Compound  Space group  Case  experimental value  Method  Remark  Result
calcium orthoborate  No. 167  -  -  DD-r2SCANH  -  DD-r2SCANH minimum direct gap minus fundamental gap 0.02 eV
Si in −1.5% strained Ge(001) in the presence of Sb (Δμ = −0.04 eV)  -  -  -  r2SCAN  -  surface free energy γ_s 0.272 J/m^2; chemical potential Δμ at clearing -0.808 eV; avg. surface stress 0.0145 N/m; distance to the nearest phase transition 0.77 eV; ΔE_seg 0.0431 eV
lithium tellurate  No. 15  element: Li, temperature: 600, vacancies: 2  -  PET-MAD corrected by r2SCAN, by classical dynamics  -  log₁₀ D*(Li) (value or upper bound, 600 K, 2% Li vacancies, MD with a DFT-corrected MLIP) -6.46 cm²/s; base-10 logarithm of the partial ionic conductivity of lithium at 600 K with 2% of Li sites unoccupied (value or upper bound) -1.40 log₁₀ of S/cm; activation energy of lithium self-diffusion with 2% vacancies on the lithium sublattice from molecular dynamics with a DFT-corrected interatomic potential 0.29 eV
Cs₂Li₂GeO₄  No. 2  -  -  r2SCAN  -  formation energy from the elements -1.98 eV/atom
Er₂Se₂S  No. 71  interstitial hydrogen (Hᵢ)  -  the study of a defect (r2SCAN+rVV10, against HSE06's band edges)  -  defect formation energy E_f (E_F at midgap, most favorable chemical potentials) 0.95 eV
Pa2NiGa4Sb2  I4/mmm  -  -  r2SCAN  -  cell volume per atom 21.6 Å^3/atom
rhodium germanide  No. 62  -  volume 15.01 Å³/atom (diffraction)  r2SCAN  -  cell volume per atom 15.1 Å^3/atom
BaPbTe₂(10-14) surface  No. 166  -  -  r2SCAN+rVV10  -  ionization potential 4.66 eV
Hf2N2S  Immm  -  -  r2SCAN+rVV10  -  ρ_calc 8.42 g/cm^3; decomposition energy (negative if stable) 68 meV/atom; cohesive energy (E_coh) 7.19 eV/atom
Rb₃Cd₂Br₂F₅  No. 139  -  -  r2SCAN  -  self-trapping energy for holes 0.72 eV; depth of the in-gap state of the self-trapped hole 2.32 eV
Sc₂CBr₂  No. 166  -  -  r2SCAN+D4  -  area-normalized exfoliation energy 13.0 meV Å⁻²
BiCdO₂Cl  No. 166  -  BiCdO2Cl (P21/m): volume 18.65 Å³/atom (293 K, diffraction)  r2SCAN+rVV10  -  cell volume per atom 19.9 Å^3/atom
magnesium-doped GaN with a dopant concentration of 10^15.3 cm⁻³, annealed at 950 °C after growth at 950 °C, an anion share of 1 and a hydrogen partial pressure of 10^0 bar  -  -  -  Ours   (r2SCAN)  hydrogen from H2 or its compound with the anion, whichever gives it the lower chemical potential  E_F at 300 K 0.282 eV; acceptor binding energy 0.218 eV
CdI  No. 12  -  -  DD-r2SCANH with spin-orbit coupling  -  DD-r2SCANH minimum direct gap minus fundamental gap 0.09 eV
Li₁₁Ta₃O₁₂F₂  No. 1  interstitial hydrogen (Hᵢ)  -  the study of a defect in HSE06 (on r2SCAN+rVV10's structures)  -  HSE06 acceptor ionisation energy of the defect, measured from the top of the valence band 4.56 eV; ionisation energy of the defect's deepest level with respect to the nearer band edge (HSE06) 1.18 eV; interstitial H donor level below the CBM (HSE06) 1.18 eV
CsLaTe2  R-3m  -  -  r2SCAN+rVV10  -  formation energy from the elements -1.76 eV/atom
verbeekite (palladium diselenide)  -  -  -  r2SCAN+rVV10  -  magnetization M 0.00 μ_B/atom
BaScSn  No. 129  -  -  r2SCAN  -  maximum on-site magnetic moment 0.47 μ_B; saturation magnetic polarisation J_s 0.00 T; absolute value of the spin polarization at E_F 0.0 %; min(E_non-FM) − E_FM -8 meV per magnetic atom
+0.5%-strained Si with Al concentration 1×10¹³ cm⁻³  -  -  -  VASP (r2SCAN)  the next with an even envelope  energy separation to the next level 29.8 meV
BaThSc2Si2  P4/nmm  -  -  r2SCAN  -  maximum on-site magnetic moment 0.15 μ_B; saturation magnetic polarisation J_s 0.04 T; absolute value of the spin polarization at E_F 47 %; min(E_non-FM) − E_FM 5.4 meV per magnetic atom
Sr-122  No. 139  -  density 6.098 g/cm³ (ThCr2Si2 type, single crystal, 250 K, single-crystal x-ray diffraction)  r2SCAN  -  ρ_calc 5.80 g/cm^3; decomposition energy (negative if stable) -72 meV/atom; cohesive energy (E_coh) 4.02 eV/atom; electronic DOS g(E_F) 0.08 per eV per atom
cubic Laves phase SrPd2  Fd-3m  -  -  r2SCAN  -  magnetization M 0.00 μ_B/atom
α-PbO2-type germanium dioxide  -  -  GeO2 (amorphous): refractive index 1.607 (at 589 nm); GeO2 (hexagonal, P3121): size of the birefringence 0.04  PBEsol, on the structure from r2SCAN, of the electrons alone, at long wavelengths  -  PBEsol refractive index 2.123; birefringence at the GGA-PBEsol level 0.041
As in Si(001) at +3% strain under Sb at Δμ = −0.03 eV  -  -  -  Ours   (r2SCAN)  -  surface free energy γ_s 0.305 J/m^2; avg. surface stress 0.182 N/m; distance to the nearest phase transition 1.1 eV; ΔE_seg -0.457 eV
RbCuTe  No. 194  -  -  r2SCAN+rVV10  -  magnetization M 0.00 μ_B/atom
HgInAsTe  R3m  (01-15) surface  -  PBE  -  E_surf 0.30 J/m^2
Rb26Si6O25  P-1  interstitial O  -  r2SCAN  -  binding energy of a single interstitial O atom 1.25 eV; relaxation volume Ω_rel of an interstitial oxygen atom -10.6 Å3; net spin moment change of the simulation cell after inserting one oxygen atom 0.00 μ_B
BaZrN₂  No. 129  -  -  r2SCAN+rVV10  -  cell volume per atom 18.1 Å^3/atom
KLaSe₂  No. 166  -  -  HSE06  -  calculated E_g^dir 3.45 eV
CrZrO₅  No. 85  -  -  HSE06  -  calculated E_g^dir 2.25 eV
aluminum vanadate  No. 63  -  -  r2SCAN+rVV10  -  magnetization M 0.00 μ_B/atom
−1.3%-strained Pt(111) with a subsurface Rh monolayer at 150 °C  -  -  -  RPBE harmonic vibrations  -  M–CO stretching frequency of atop CO 480 cm-1